{"compound": "trigonal Ir₃CoAl₆ intermetallic", "space_group": "P3m1", "method": "PET-OMat-S (machine-learned potential)", "shear modulus (VRH average) [GPa]": 69.11, "Hill Young's modulus EH [GPa]": 180.9, "single-crystal elastic constant C11 [GPa]": 245.8, "single-crystal elastic constant C12 [GPa]": 111.9, "single-crystal elastic constant C13 [GPa]": 106.3, "single-crystal elastic constant C33 [GPa]": 282.9}
{"compound": "B2 AuCd", "system": "+2.4% biaxial strain parallel to (001), zero out-of-plane strain", "method": "PBEsol", "electronic density of states near the Fermi level (within about 0.2 eV) [states/eV per atom]": 0.250, "average vF [10⁵ m/s]": 14.98, "strain energy per atom [meV/atom]": 14.33, "average in-plane stress (tensile positive) [GPa]": 5.030}
{"compound": "Si6C", "space_group": "R3m", "method": "PBEsol", "length of lattice vector a [Å]": 3.622, "unit cell dimension c [Å]": 63.38, "D_calc [g/cc]": 2.499, "average nearest-neighbor distance ⟨dNN⟩ [Å]": 2.156, "shortest bond length from Si to its first coordination sphere [Å]": 1.910, "maximum distance from Si to its first-shell neighbors [Å]": 2.341}
{"compound": "tetragonal MnFe₂PdNi₈ intermetallic", "space_group": "P4mm", "system": "+1.5% uniaxial deformation along [001], cell otherwise fixed", "method": "PET-OMat-S (machine-learned potential)", "strain energy per atom [meV/atom]": 1.756, "uniaxial stress σ (positive in tension) [GPa]": 3.292}
{"compound": "rhombohedral cadmium zinc tin oxide (CdZnSn₂O₆)", "space_group": "R3", "method": "PBEsol", "reciprocal of the direction-averaged inverse hole effective mass [m_e]": 2.376, "shear modulus (VRH average) [GPa]": 44.95, "Hill Young's modulus EH [GPa]": 122.5, "single-crystal elastic constant C11 [GPa]": 276.1, "single-crystal elastic constant C12 [GPa]": 143.6}
{"compound": "Co3NiSi4", "space_group": "R3", "system": "+3% biaxial strain in the (0001) plane, other dimensions held", "method": "PBEsol", "calculated energy band gap [eV]": 0.00}
{"compound": "BaSrTi2O6", "space_group": "Amm2", "system": "+3% biaxial strain in the (001) plane", "method": "PBE", "maximum distance from Ba to its first-shell neighbors [Å]": 2.920, "lattice strain perpendicular to the (001) planes [%]": -3.940}
{"compound": "Mo3WS8", "space_group": "Imm2", "system": "+2% biaxial strain in the (010) plane, other dimensions held", "method": "optB88-vdW", "strain energy per atom [meV/atom]": 12.31, "average in-plane stress (tensile positive) [GPa]": 5.121}
{"compound": "monoclinic TaNbSb₂O₁₀", "space_group": "Pm", "method": "PBEsol", "volume per atom [A^3/atom]": 13.8}
{"compound": "Mg2AlVO6", "space_group": "Cc", "method": "PET-OMat-S (machine-learned potential)", "volume per atom [A^3/atom]": 11.8}
{"compound": "rhombohedral Y₃Pd₄ intermetallic", "space_group": "R3̄", "system": "+4.5% uniaxial deformation along [0001], cell otherwise fixed", "method": "PBEsol", "electronic density of states near the Fermi level (within about 0.4 eV) [states/eV per atom]": 0.533, "strain energy per atom [meV/atom]": 18.05, "uniaxial stress σ (positive in tension) [GPa]": 6.125}
{"compound": "tetragonal strontium hafnium lead oxide (Sr₂HfPbO₆)", "space_group": "I4/m", "method": "HSE06", "calculated minimum direct energy gap [eV]": 4.005}
{"compound": "β-molybdenum disilicide", "space_group": "P6₂22", "system": "+2% biaxial strain parallel to (0001)", "method": "PET-OMat-S (machine-learned potential)", "volume per atom [A^3/atom]": 13.9, "measured": "unstrained MoSi2 (I4/mmm): volume 13.42 Å³/atom (diffraction)"}
{"compound": "ZrS2", "system": "sheet", "method": "PBEsol", "average nearest-neighbor distance ⟨dNN⟩ [Å]": 2.547, "thickness excluding van der Waals radii [Å]": 2.899, "length of lattice vector a [Å]": 3.628, "mean bond length between the S site and its 3 nearest neighbours [Å]": 2.547}
{"compound": "hexagonal ordered Ta₀.₅Nb₀.₅Co₂", "space_group": "P6̄m2", "system": "+1% biaxial strain parallel to (0001)", "method": "PBEsol", "length of lattice vector a [Å]": 4.744, "unit cell dimension c [Å]": 7.592, "D_calc [g/cc]": 11.44, "average nearest-neighbor distance ⟨dNN⟩ [Å]": 2.479, "shortest bond length from Ta to its first coordination sphere [Å]": 2.739, "maximum distance from Ta to its first-shell neighbors [Å]": 2.908}
{"compound": "orthorhombic calcium tin zirconium oxide (CaSnZr₂O₆)", "space_group": "Pmm2", "method": "PBE", "E_form [eV per atom]": -2.81}
{"compound": "rhombohedral Ga₂Al₃N₂As₃", "space_group": "R3m", "method": "PET-MAD-S 1.6 (machine-learned potential)", "E_form [eV per atom]": -0.41}
{"compound": "tetragonal nickel(II) selenide", "space_group": "P4/nmm", "method": "SevenNet-l3i5 (machine-learned potential)", "remark": "doubtful: it includes the strain energy of another functional's geometry", "energy per atom referenced to the R3m structure [meV/atom]": 69.35}
{"compound": "Pb2SSe", "system": "sheet", "method": "r2SCAN", "remark": "doubtful", "ionization potential (IP) [eV]": 4.52}
{"compound": "orthorhombic GaBNP", "space_group": "Amm2", "system": "in the AlBNP lattice", "method": "r2SCAN+rVV10", "average nearest-neighbor distance ⟨dNN⟩ [Å]": 1.770, "mean first-shell distance at the Ga site [Å]": 1.746}
{"compound": "orthorhombic indium gallium aluminum nitride (In₂Ga₂AlN₅)", "space_group": "C222₁", "system": "+1% uniaxial deformation along [010], cell otherwise fixed", "method": "GFN1-xTB (tight binding)", "strain energy per atom [meV/atom]": 0.575, "uniaxial stress σ (positive in tension) [GPa]": 1.261}
{"compound": "As2S3", "space_group": "C2/m", "system": "on the lattice of As2Se3", "method": "SevenNet-l3i5+D3(BJ) (machine-learned potential)", "frequency of the lowest Γ-point optical mode (negative values denote imaginary frequencies) [cm^-1]": -69.50}
{"compound": "orthorhombic titanium tungsten oxide (TiWO₅)", "space_group": "Pmn2₁", "method": "PET-MAD-S 1.6 (machine-learned potential)", "remark": "without LO-TO splitting", "maximum zone-center phonon frequency (no LO-TO splitting) [cm^-1]": 993}
{"compound": "rhombohedral NaYSeTe", "space_group": "R3m", "method": "PET-MAD-S 1.6 (machine-learned potential)", "single-crystal elastic constant C44 [GPa]": 20.09, "ν_VRH": 0.227, "vL (polycrystal) [km/s]": 3.716, "speed of sound (shear waves, polycrystal) [km/s]": 2.207, "elastic-constant Debye temperature TD [K]": 238.4}